Calculations on ordered SnS0.25Se0.75 [#6] with DFT (PBE) yield a computed smallest direct gap of 0.817 eV. As measured, SnS0.25Se0.75 (alloy, Pnma) has a band gap of 0.99 eV (77 K).
Calculations on IrPtNiAl3 [P4mm] with r2SCAN meta-GGA yield a volume of 13.2 Å³ per atom.